Computed values

Within MS-B86bl, CoNi3Ag2 in P2/m (on the lattice of CoNi3Cu2) is found to have a net moment of 0.55 μB/atom.
Within LDA, rock salt TiC (+1% uniaxial strain along [110]) is found to have a volume of 9.7 Å³/atom. Experimentally, unstrained TiC (Fm-3m) has a volume of 10.13 Å³/atom (diffraction).
NbPbO₃ in Pm3̄m was studied in HSE06 (remark: without LO-TO splitting), where its top optical phonon equals 541 cm-1.
AgBaO₂ in P4/mmm was studied in HSE06 (remark: without LO-TO splitting), where its top optical phonon equals 481 cm-1.